| Crystal | Space group | Case | Functional | Computed band gap [eV] | measured |
|---|---|---|---|---|---|
| O2 Rb2 Sn1 | P2_12_12_1, no. 19 | (001) in-plane biaxial strain of -1.5% | PBE | 2.26 | - |
| Al1 In3 N1 Sb3 | Pmm2, no. 25 | (001) in-plane biaxial strain of +0.5% | PBE+D3(BJ) | 0.00 | - |
| Ag1 Bi1 O2 | C2/c, no. 15 | - | PBEsol | 1.08 | - |
| Nb4 S5 Se3 | P3m1, no. 156 | (0001) in-plane biaxial strain of +3% | LDA | 0.00 | - |
| Al1 Ga1 N2 | P3m1, no. 156 | - | r2SCAN | 3.38 | - |
| Al3 In3 N4 Sb2 | P3m1, no. 156 | - | PBE+D3 | 0.00 | - |
| Co6 Ge3 Nb1 Si3 | P6mm, no. 183 | - | r2SCAN | 0.00 | - |
| cuprite Cu2O | - | - | r2SCAN | 0.77 | band gap = 2.1 eV (cuprite) |
| Nb1 O8 Ti3 | P2/m, no. 10 | +4.5% [010]/[001] shear strain | WC | 0.00 | - |
| h-WO3 | P6/mmm, no. 191 | +4.5% [11-20]/[1-100] shear strain | HSE06@PBE | 2.12 | WO3 (P6/mmm): band gap = 2.81 eV (nanostructure, UV-vis diffuse reflectance) |
| Bi2 Sb1 Sc1 Te6 | - | atomically thin sheet | HSE03 | 1.23 | - |
| Ge1 Si1 | P3m1, no. 156 | - | HSE06 | 1.12 | Si0.5Ge0.5 (alloy, amorphous): optical gap = 1.43 eV (film, hydrogenated a-Si,Ge:H, about 50 at.% Ge, magnetron sputtered, Tauc plot) |
| NaLaTi2O6 | P4/mmm | - | HSE06 | 3.40 | - |
| Al2 Se3 | P-3m1, no. 164 | - | LDA | 0.25 | Al2 Se3 (wurtzite, P63mc): band gap = 3.1 eV (298 K) |
| Cd4 S3 Se1 | P3m1, no. 156 | - | RPBE | 0.80 | - |
| Ge2 Se3 Sn1 | P-3m1, no. 164 | +3% biaxial (0001) strain at constant perpendicular cell length | PBEsol | 0.00 | - |